Computed values

compound & symmetry & system & theory & remark & result & measured \\
\hline
InBi & P63mc & - & PBEsol & - & crystallographic density D_x 7.089 g/cc; average nearest-neighbor distance 2.907 Å; unit cell dimension a 4.745 Å; lattice parameter c 7.780 Å; minimum Bi–neighbor distance d_min 2.907 Å & - \\
trigonal zirconium tungsten sulfide (ZrW2S6) & #164 & - & rev-vdW-DF2 & - & crystallographic density D_x 6.314 g/cc; average nearest-neighbor distance 2.473 Å; unit cell dimension a 3.376 Å; lattice parameter c 17.36 Å; mean bond length between the W site and its 6 nearest neighbours 2.450 Å & - \\
TaC & P63mc & - & PBE & - & crystallographic density D_x 11.36 g/cc; average nearest-neighbor distance 2.086 Å; unit cell dimension a 3.430 Å; lattice parameter c 22.16 Å; mean bond length between the Ta site and its 4 nearest neighbours 2.093 Å & TaC (Fm-3m): density = 14.3 g/cm³ (298 K) \\
trigonal titanium zirconium sulfide (TiZrS4) & #164 & - & PBE+D3(BJ) & - & crystallographic density D_x 3.712 g/cc; average nearest-neighbor distance 2.488 Å; unit cell dimension a 3.508 Å; lattice parameter c 11.22 Å; mean bond length between the Zr site and its 6 nearest neighbours 2.532 Å & - \\
tetragonal manganese mercury telluride (Mn2HgTe3) & #119 & - & PBEsol & not the ground state & crystallographic density D_x 6.078 g/cc; average nearest-neighbor distance 2.713 Å; unit cell dimension a 4.496 Å; lattice parameter c 18.74 Å; mean bond length between the Mn site and its 4 nearest neighbours 2.698 Å & - \\
cubic ruthenium metal & #229 & - & PBE & - & crystallographic density D_x 11.83 g/cc; average nearest-neighbor distance 2.641 Å; unit cell dimension a 3.050 Å; minimum Ru–neighbor distance d_min 2.641 Å & Ru (P63/mmc): density = 12.2 g/cm³ (at STP) \\
monoclinic iron cobalt boride (FeCoB) & #8 & - & PBE & - & crystallographic density D_x 7.844 g/cc; average nearest-neighbor distance 2.113 Å; unit cell dimension a 7.151 Å; lattice parameter b 4.202 Å; lattice parameter c 7.078 Å; conventional unit-cell parameter β 90.11 degrees & - \\
half-Heusler MgCuBi & F-43m & - & PBEsol & - & crystallographic density D_x 7.751 g/cc; average nearest-neighbor distance 2.744 Å; unit cell dimension a 6.336 Å; mean bond length between the Cu site and its 8 nearest neighbours 2.744 Å & a = 6.26 Å \\
SrFeO2 & P4/mmm & spins alternating (100) planes & LDA & - & crystallographic density D_x 5.907 g/cc; average nearest-neighbor distance 2.042 Å & - \\
GeTi3O8 & Pmmm & - & PBEsol & - & crystallographic density D_x 4.694 g/cc; average nearest-neighbor distance 1.928 Å; unit cell dimension a 2.919 Å; lattice parameter b 6.452 Å; lattice parameter c 6.467 Å; mean bond length between the Ti site and its 6 nearest neighbours 1.949 Å & - \\
tetragonal Mg3STe2 & #119 & - & PBE & - & crystallographic density D_x 3.307 g/cc; average nearest-neighbor distance 2.659 Å; unit cell dimension a 4.430 Å; lattice parameter c 18.43 Å; mean bond length between the Mg site and its 4 nearest neighbours 2.702 Å & - \\
trigonal indium gallium scandium nitride (InGaSc2N4) & #156 & ordered P3m1 structure with 10% unlike-atom pairs & PBEsol & - & crystallographic density D_x 4.995 g/cc; average nearest-neighbor distance 2.048 Å; unit cell dimension a 3.436 Å; lattice parameter c 21.49 Å & - \\
Al4S3Se3 & P2/m & - & PBE+D3(BJ) & - & crystallographic density D_x 3.702 g/cc; average nearest-neighbor distance 2.402 Å; unit cell dimension a 6.163 Å; lattice parameter b 3.560 Å; lattice parameter c 9.016 Å; conventional unit-cell parameter β 90.58 degrees & - \\
BAlAsBi & R3m & - & PBEsol & - & crystallographic density D_x 6.120 g/cc; average nearest-neighbor distance 2.249 Å; unit cell dimension a 3.928 Å; lattice parameter c 19.60 Å; mean bond length between the Bi site and its 3 nearest neighbours 2.408 Å & - \\
ilmenite-type zinc metastannate & #148 & - & PBE & - & crystallographic density D_x 6.482 g/cc; average nearest-neighbor distance 2.053 Å; unit cell dimension a 5.371 Å; lattice parameter c 14.28 Å; minimum Sn–neighbor distance d_min 2.068 Å & a = 5.284, c = 14.091 Å (powder, X-ray diffraction) \\
Sr2CrGeO6 & Fm-3m & - & r2SCAN & - & crystallographic density D_x 5.883 g/cc; average nearest-neighbor distance 2.059 Å; unit cell dimension a 7.646 Å; mean bond length between the Ge site and its 6 nearest neighbours 1.893 Å & - \\
Ni2Ge & P63/mmc & - & PBEsol & - & crystallographic density D_x 9.201 g/cc; average nearest-neighbor distance 2.365 Å; unit cell dimension a 3.974 Å; lattice parameter c 5.014 Å; mean bond length between the Ge site and its 11 nearest neighbours 2.508 Å & a = 3.95, c = 5.04 Å (NiAs type) \\
tetragonal bismuth yttrium aluminum oxide (Bi2YAlO6) & #123 & - & PBE & - & crystallographic density D_x 7.666 g/cc; average nearest-neighbor distance 2.121 Å; unit cell dimension a 4.148 Å; lattice parameter c 7.928 Å; mean bond length between the Y site and its 6 nearest neighbours 2.115 Å & - \\
tetragonal zirconium germanate & #115 & - & PBEsol & - & crystallographic density D_x 5.976 g/cc; average nearest-neighbor distance 1.951 Å; unit cell dimension a 3.434 Å; lattice parameter c 5.369 Å; mean bond length between the Ge site and its 8 nearest neighbours 2.165 Å & - \\
tetragonal SRO & #140 & - & PBE & - & crystallographic density D_x 6.322 g/cc; average nearest-neighbor distance 2.116 Å; unit cell dimension a 5.560 Å; lattice parameter c 8.045 Å; minimum Ru–neighbor distance d_min 2.000 Å & SrRuO3 (orthorhombic perovskite, Pnma): density = 6518 kg/m³ \\
tetragonal lithium iron tin oxide (LiFeSnO4) & #119 & - & PBE & - & crystallographic density D_x 5.012 g/cc; average nearest-neighbor distance 2.046 Å; unit cell dimension a 4.011 Å; lattice parameter c 10.11 Å; mean bond length between the Sn site and its 6 nearest neighbours 2.087 Å & LiFeSnO4 (ramsdellite, Pnma): density = 5.32 g/cm³ (powder, high-temperature form) \\
Na6SbBi & P-6m2 & - & PBE & - & crystallographic density D_x 3.176 g/cc; average nearest-neighbor distance 3.155 Å; unit cell dimension a 5.418 Å; lattice parameter c 9.640 Å; mean bond length between the Sb site and its 11 nearest neighbours 3.346 Å & - \\
hexagonal niobium cobalt germanide (NbCo6Ge6) & #191 & - & PBEsol & - & crystallographic density D_x 8.955 g/cc; average nearest-neighbor distance 2.426 Å; unit cell dimension a 4.961 Å; lattice parameter c 7.676 Å; mean bond length between the Nb site and its 20 nearest neighbours 2.996 Å & - \\
cubic erbium metal & #225 & ε_[001] = +1.6%, uniaxial & PBEsol & - & crystallographic density D_x 9.129 g/cc; average nearest-neighbor distance 3.479 Å; shortest Er–neighbor distance in the first coordination shell 3.479 Å; maximum distance from Er to its first-shell neighbors 3.517 Å; mean ε_trans -0.606 % & unstrained Er (P63/mmc): density = 9.05 g/cm³ (298 K, from structural data) \\